DFT results

Compound  Symmetry  Method  Remark  Result  observed
Ba₄SiGe₃O₁₂  P1  MACE-MPA-0 (machine-learned potential)  -  Hill shear modulus 24.90 GPa; Hill-averaged Young's modulus 63.81 GPa; Γ-point frequency of the computational cell's topmost phonon branch 950.4 cm^-1; mixing energy relative to BaGeO₃ and BaSiO₃ in the P212121 structure 1.943 meV atom⁻¹; Voigt-Reuss-Hill Poisson ratio ν_VRH 0.281; v_L (polycrystal) 4.186 km/s  -
SnSi3S4Se4  P1  MACE-MPA-0 (machine-learned potential)  -  Hill shear modulus 13.44 GPa; Hill-averaged Young's modulus 33.02 GPa; Γ-point frequency of the computational cell's topmost phonon branch 475.2 cm^-1; mixing energy relative to SiSSe and SnSSe in the P1 structure -11.44 meV atom⁻¹  -
Al₃GaP₂N₂  Cmc2₁  PET-MAD-S 1.6+D3(BJ) (machine-learned potential)  -  Hill shear modulus 73.42 GPa; Hill-averaged Young's modulus 185.7 GPa; Γ-point frequency of the computational cell's topmost phonon branch 687.3 cm^-1; mixing energy relative to Al₃GaN₄ and Al₃GaP₄ in the P63mc structure 208.1 meV atom⁻¹; Voigt-Reuss-Hill Poisson ratio ν_VRH 0.265; empirically estimated Vickers hardness 11.09 GPa  -
ZnCdSn₂O₆  Cm  PBE  -  Hill shear modulus 52.98 GPa; Hill-averaged Young's modulus 135.2 GPa; Γ-point frequency of the computational cell's topmost phonon branch 667.5 cm^-1; mixing energy relative to ZnSnO₃ and CdSnO₃ in the C2/m structure 5.660 meV atom⁻¹; Voigt-Reuss-Hill Poisson ratio ν_VRH 0.276; v_L (polycrystal) 5.250 km/s  -
Mg₂SnSiN₄  I4̄  MACE-MPA-0 (machine-learned potential)  -  Hill shear modulus 73.66 GPa; Hill-averaged Young's modulus 188.0 GPa; elastic modulus C11 195.5 GPa; elastic modulus C12 101.8 GPa; elastic modulus C13 117.2 GPa; elastic modulus C33 196.1 GPa  -
GaSb  -  PBE  doubtful  Hill shear modulus 18.74 GPa; Hill-averaged Young's modulus 49.42 GPa; elastic modulus C11 67.39 GPa; elastic modulus C12 34.24 GPa; elastic modulus C44 20.35 GPa; Voigt-Reuss-Hill Poisson ratio ν_VRH 0.318  shear modulus 34.2 GPa (isotropic average of measured elastic constants), Young's modulus 76 GPa (cubic, 298 K), C11 88.5 GPa (single crystal, 298 K, adiabatic), C12 40.4 GPa (ZnS type, single crystal, adiabatic), C44 43.4 GPa, Poisson's ratio 0.3 (sphalerite)
AlGaF₆  R3̄  PET-MAD-S 1.6 (machine-learned potential)  -  Hill shear modulus 56.00 GPa; Hill-averaged Young's modulus 116.8 GPa; mixing energy relative to GaF₃ and AlF₃ in the R3̄c structure 4.998 meV atom⁻¹; Voigt-Reuss-Hill Poisson ratio ν_VRH 0.043; v_L (polycrystal) 5.436 km/s; polycrystalline transverse sound velocity 3.757 km/s  -
Mg₄Sn₂SiGeN₈  P1  PET-OMat-S+D3(BJ) (machine-learned potential)  -  Hill shear modulus 68.66 GPa; Hill-averaged Young's modulus 177.0 GPa; Γ-point frequency of the computational cell's topmost phonon branch 776.2 cm^-1; mixing energy relative to Mg₂SnSiN₄ and Mg₂SnGeN₄ in the Pc structure 1.003 meV atom⁻¹; Voigt-Reuss-Hill Poisson ratio ν_VRH 0.289; v_L (polycrystal) 7.152 km/s  -
MgZnSnO₄  Pmc2₁  MACE-MPA-0 (machine-learned potential)  -  Hill shear modulus 47.27 GPa; Hill-averaged Young's modulus 127.0 GPa; Γ-point frequency of the computational cell's topmost phonon branch 664.7 cm^-1; Voigt-Reuss-Hill Poisson ratio ν_VRH 0.344; v_L (polycrystal) 6.046 km/s; polycrystalline transverse sound velocity 2.952 km/s  -
In₂SeS  P6̄m2  MACE-MPA-0+D3(BJ) (machine-learned potential)  -  Hill shear modulus 16.06 GPa; Hill-averaged Young's modulus 40.35 GPa; elastic modulus C11 74.68 GPa; elastic modulus C12 29.50 GPa; elastic modulus C13 7.90 GPa; elastic modulus C33 34.90 GPa  -
Sr₆N₂BiSb  Fm3̄m  PET-OMAD-S (machine-learned potential)  -  Hill shear modulus 43.68 GPa; Hill-averaged Young's modulus 102.1 GPa; Γ-point frequency of the computational cell's topmost phonon branch 412.3 cm^-1; mixing energy relative to Sr₃NSb and Sr₃NBi in the Pm3̄m structure 1.138 meV atom⁻¹; Voigt-Reuss-Hill Poisson ratio ν_VRH 0.169; v_L (polycrystal) 4.514 km/s  -
InAs  -  PBEsol  doubtful: the k-mesh, or the interpolation on it, may be too coarse  Hill shear modulus 18.68 GPa; Hill-averaged Young's modulus 50.43 GPa; elastic modulus C11 73.82 GPa; elastic modulus C12 46.82 GPa; elastic modulus C44 23.23 GPa; Voigt-Reuss-Hill Poisson ratio ν_VRH 0.349  shear modulus 31.4 GPa (zincblende, isotropic polycrystal average), Young's modulus 74 GPa, C11 83.3 GPa (single crystal, 300 K), C12 45.4 GPa (cubic, single crystal, 298 K), C44 39.6 GPa, Poisson's ratio 0.3
Mg₄SeSTe₂  Pm  PET-MAD-S 1.6 (machine-learned potential)  -  Hill shear modulus 14.78 GPa; Hill-averaged Young's modulus 39.76 GPa; Γ-point frequency of the computational cell's topmost phonon branch 322.9 cm^-1; mixing energy relative to Mg₂SeTe and Mg₂STe in the Pmn21 structure 1.305 meV atom⁻¹; Voigt-Reuss-Hill Poisson ratio ν_VRH 0.345; v_L (polycrystal) 4.325 km/s  -
TaNbW₂  P2/m  MACE-MPA-0 (machine-learned potential)  -  Hill shear modulus 92.81 GPa; Hill-averaged Young's modulus 251.5 GPa; Voigt-Reuss-Hill Poisson ratio ν_VRH 0.355  -
Al3InP4  P-43m  r2SCAN  -  Hill shear modulus 46.77 GPa; Hill-averaged Young's modulus 118.6 GPa; mixing energy relative to AlP and InP in the F4̄3m structure 11.86 meV atom⁻¹; Voigt-Reuss-Hill Poisson ratio ν_VRH 0.268; empirically estimated Vickers hardness 7.062 GPa; v_L (polycrystal) 6.937 km/s  -
Fe₄Co₃Ni  P4/mmm  EAM (force field)  -  Hill shear modulus 61.31 GPa; Hill-averaged Young's modulus 164.3 GPa; elastic modulus C11 198.6 GPa; elastic modulus C12 157.6 GPa; elastic modulus C13 157.7 GPa; elastic modulus C33 198.6 GPa  -
NaTlGa₂Te₄  I422  r2SCAN  -  Hill shear modulus 14.20 GPa; Hill-averaged Young's modulus 35.81 GPa; Γ-point frequency of the computational cell's topmost phonon branch 229.3 cm^-1; mixing energy relative to TlGaTe₂ and NaGaTe₂ in the I4/mcm structure -1.326 meV atom⁻¹; Voigt-Reuss-Hill Poisson ratio ν_VRH 0.261; v_L (polycrystal) 2.701 km/s  -
PdNiSi₂  Pmn2₁  MACE-MPA-0 (machine-learned potential)  -  Hill shear modulus 66.63 GPa; Hill-averaged Young's modulus 175.4 GPa  -
AlGa₃O₆  Cm  PET-OMAD-S (machine-learned potential)  -  Hill shear modulus 79.74 GPa; Hill-averaged Young's modulus 207.0 GPa; mixing energy relative to Ga₂O₃ and Al₂O₃ in the C2/m structure -3.605 meV atom⁻¹  -
LuHf2Zr  P-6m2  MACE-MPA-0 (machine-learned potential)  -  Hill shear modulus 40.89 GPa; Hill-averaged Young's modulus 104.6 GPa; elastic modulus C11 138.6 GPa; elastic modulus C12 64.97 GPa; elastic modulus C13 42.55 GPa; elastic modulus C33 135.1 GPa  -
SnGe₂S₃Se₃  P31m  PBE+D3(BJ)  -  Hill shear modulus 22.28 GPa; Hill-averaged Young's modulus 55.90 GPa; Γ-point frequency of the computational cell's topmost phonon branch 337.5 cm^-1; mixing energy relative to GeSSe and SnSSe in the P3m1 structure 12.55 meV atom⁻¹; Voigt-Reuss-Hill Poisson ratio ν_VRH 0.255  -
In₄GaAs₂Sb₃  R3m  PET-OMat-S (machine-learned potential)  -  Hill shear modulus 19.84 GPa; Hill-averaged Young's modulus 51.27 GPa; elastic modulus C11 69.59 GPa; elastic modulus C12 28.77 GPa; elastic modulus C13 23.20 GPa; elastic modulus C33 81.11 GPa  -
SnSiGe₂  P4̄m2  PET-MAD-S 1.6 (machine-learned potential)  -  Hill shear modulus 33.65 GPa; Hill-averaged Young's modulus 85.47 GPa; mixing energy relative to SnGe and SiGe in the F4̄3m structure 47.55 meV atom⁻¹  -
B1 CaTe  -  PBE  -  Hill shear modulus 23.79 GPa; Hill-averaged Young's modulus 58.89 GPa; elastic modulus C11 83.31 GPa; elastic modulus C12 14.48 GPa; elastic modulus C44 18.51 GPa; Voigt-Reuss-Hill Poisson ratio ν_VRH 0.238  -